DFT results

Within PBEsol, pyrochlore Bi2Sn2O7 (Fd-3m) is found to have a CBM effective mass of 0.38 m_0. CrTiHfN3 (I4mm) ([110], [001] shear strain component = +4.5%) was studied in r2SCAN, where its magnetic moment per atom equals 0.38 μ_B/atom. ordered AlSb0.25P0.25As0.5 (Pm) (under biaxial strain of -3% in the (001) plane) was studied in PET-OMat-S (machine-learned potential), where its mean atomic volume equals 23.3 A^3/atom. A sheet of SbGaSe2Te was studied in PBEsol, where its lattice parameter a equals 3.910 Å, its average nearest-neighbor distance equals 2.747 Å, its out-of-plane distance between the outermost atoms equals 6.566 Å, its distance from antimony to the closest atom in its first coordination shell equals 2.911 Å and its largest Sb–ligand distance in the first coordination shell equals 2.925 Å. ordered Hf0.5Ti0.5SiO4 (I-4m2) was studied in LAK, where its ΔE_f equals -3.32 eV atom⁻¹. Mg3CdZn2Te6 (P3m1) was studied in MACE-MPA-0+D3(BJ) (machine-learned potential), where its ΔE_f equals -0.58 eV atom⁻¹. Within GW (G₀W₀@PBE), cubic perovskite lead metastannate (Pm-3m) is found to have a calculated lowest direct bandgap of 3.888 eV. As measured, PbSnO3 (Fd-3m) has a band gap of 2.8 eV (powder, UV-vis diffuse reflectance). GeSi5 (Imm2) was studied in PBEsol, where its reciprocal of the direction-averaged inverse hole effective mass equals 0.197 m_0. NaSbO3 (sodium metaantimonate) (Cmcm) was studied in MACE-MPA-0 (machine-learned potential), where its lowest ω_opt(Γ) (< 0 if imaginary) equals -86.38 1/cm. Within PBE, InAl5P6 (P31m) (remark: without LO-TO splitting) is found to have a highest Γ-point phonon frequency of 435 1/cm. ordered Hg0.5Zn0.5Se (P3m1) was studied in SevenNet-l3i5 (machine-learned potential) (remark: without LO-TO splitting), where its highest Γ-point phonon frequency equals 186 1/cm. Within PBEsol, Ga4N2PAs (Pm) (+2.4% biaxial strain in (010), no Poisson relaxation) is found to have a calculated VBM–CBM gap of 0.00 eV.